First-principles data

When trigonal Zn3CdMg2O6 (space group P3m1, #156) is calculated with PBEsol, the calculated direct gap Eg,dir is 1.318 eV.
When KRbCa2AsSb (space group P4mm) is calculated with HSE06, the calculated direct gap Eg,dir is 2.041 eV.
We ran PBEsol on PbTi2SnO6 (space group Amm2) and found that its calculated direct gap Eg,dir is 1.226 eV.
We ran LMBJ on tetragonal Al2InScN4 (space group P-4m2, #115) (+2.4% equibiaxial strain in (100), other strain components zero) and found that its calculated direct gap Eg,dir is 2.680 eV.
We ran r2SCAN on monoclinic Ta2ScLaO8 (space group C2, #5) (biaxial ε∥ = -1%, (100) plane) and found that its calculated direct gap Eg,dir is 4.275 eV.
We ran DD-PBE0 on tetragonal cesium calcium chloride (space group P4/mbm, #127) and found that its calculated direct gap Eg,dir is 8.720 eV.
When rhombohedral rubidium hexachlorozirconate (space group R-3, #148) is calculated with HSE06+D3, the calculated direct gap Eg,dir is 5.008 eV.
We ran PBEsol+U on tetragonal ZnCdTl2F6 (space group P4/mmm, #123) (at a pressure of 4 GPa) and found that its calculated direct gap Eg,dir is 3.727 eV.
When trigonal IrAgS2 (space group P-3m1, #164) is calculated with PBEsol, the calculated direct gap Eg,dir is 0.571 eV.
When rhombohedral GaInN2 (space group R3m, #160) (+2% equibiaxial strain in (0001), other strain components zero) is calculated with PBEsol+D3(BJ), the calculated direct gap Eg,dir is 0.173 eV. As measured, In0.5Ga0.5N (alloy, wurtzite, P63mc) has a band gap of 1.75 eV (film, 295 K, optical absorption).
When triclinic Lu4Se5S (space group P-1, #2) is calculated with HSE06, the calculated direct gap Eg,dir is 2.201 eV and the hole effective mass (harmonic mean over directions) is 0.350 m₀.
We ran optB86b-vdW on orthorhombic strontium hafnate (space group Cmcm, #63) and found that its calculated direct gap Eg,dir is 3.266 eV. Experiment gives SrHfO3 (Pnma) a band gap of 6.1 eV (film, spectroscopic ellipsometry).